DFT results

LaScS2 (space group R3m), on the lattice of LaYS2
functional: PBEsol
density of states N(E) averaged over approximately E_F ± 0.2 eV: 0.385 states/eV per atom
free-carrier plasma energy averaged over all directions: 2.408 eV
basal-plane Drude plasma energy ħω_p: 2.663 eV
intraband plasma frequency ω_p (E ∥ c): 1.793 eV
mean ρ_0 × λ over crystal directions: 35.65 10⁻¹⁶ Ω m²
ρλ figure of merit for basal-plane transport: 30.40 10⁻¹⁶ Ω m²

zinc-blende SiGe (space group F-43m), [001], [110] shear strain component = +1.2%
functional: PET-MAD-S 1.6 (machine-learned potential)
minimum optical phonon frequency ω_min at the Γ point (imaginary modes negative): 410.5 1/cm
orientation-averaged phonon thermal conductivity at 300 K: 132.9 W/m·K
Tr(κ_L)/3 at 300 K with zero isotopic mass variance: 190.2 W/m·K

MgHfO3 (space group R-3)
functional: LDA
remark: doubtful: it includes the strain energy of another functional's geometry
formation enthalpy: -3.6 eV atom⁻¹

Nb3Mo2Co (space group P4/mmm)
functional: PBEsol
C33: 372.8 GPa
C44: 36.94 GPa
isotropic Poisson ratio (VRH): 0.373
longitudinal wave speed c_L in a polycrystal: 5.719 km/s
S-wave velocity of the polycrystalline material: 2.575 km/s
θ_D^el: 346.5 K

rhombohedral potassium hexafluororuthenate(V) (space group R-3)
functional: HSE06
formation enthalpy: -2.3 eV atom⁻¹

tetragonal Al1 In5 Ir4 Ni2 (space group I4/mmm)
functional: HSEsol
minimum optical phonon frequency ω_min at the Γ point (imaginary modes negative): 72.67 1/cm

trigonal Mg2 O3 Zn1 (space group P-3m1)
functional: PBEsol
highest Gamma-point phonon wavenumber of the calculated cell: 610.8 1/cm

orthorhombic Al1 O4 W1 (space group Cmmm), -1% equibiaxial strain in (001)
functional: r2SCAN
longest center-to-vertex distance in the Al coordination polyhedron: 1.890 angstrom
strain perpendicular to the (001) plane: 0.697 %

orthorhombic Au2 V1 (space group Immm)
functional: PET-OMat-S (machine-learned potential)
remark: not the ground state; doubtful: it relaxed to a cell whose proportions differ from the given one's by over 8%; without LO-TO splitting
highest phonon wavenumber at q = 0 (without LO–TO splitting): 189 1/cm

rhombohedral Mo1 N3 W2 (space group R32)
functional: HSE06
formation enthalpy: -0.1 eV atom⁻¹

beta-PbO (space group Pbcm)
functional: rVV10
lattice parameter a: 5.917 angstrom
unit cell dimension b: 5.565 angstrom
lattice parameter c: 4.851 angstrom
mass per unit volume: 9.280 g/cm^3
mean nearest-neighbour distance: 2.284 angstrom
mean O–neighbor distance (4 nearest neighbors): 2.409 angstrom
experiment: a = 5.489, b = 5.891, c = 4.775 Å (diffraction, on the paper's own axes), density 9.6 g/cm³ (β, orthorhombic (massicot))

PbBiF5 (space group C2/c)
functional: SevenNet-0 (machine-learned potential)
formation enthalpy: -2.4 eV atom⁻¹

monoclinic Ba6 S5 Te1 (space group C2/m)
functional: HSE06
remark: doubtful: it includes the strain energy of another functional's geometry
formation enthalpy: -2.2 eV atom⁻¹

monoclinic Ga2 In2 S1 Se3 (space group Pm)
functional: HSE06+D3(BJ)
bulk modulus K: 34 GPa

cubic Al6 Cu1 Ru1 (space group Fm-3m)
functional: PET-OMAD-S (machine-learned potential)
G_VRH: 42.55 GPa
Young's modulus (Voigt–Reuss–Hill average): 115.0 GPa
C11: 189.2 GPa
C12: 98.21 GPa
C44: 40.67 GPa
isotropic Poisson ratio (VRH): 0.351

Ba2Zn4AlGaSn2 (space group Amm2)
functional: LDA
remark: doubtful: it includes the strain energy of another functional's geometry
ΔE_mix vs. I4mm BaZn2AlSn and I4mm BaZn2GaSn: 0.545 meV per atom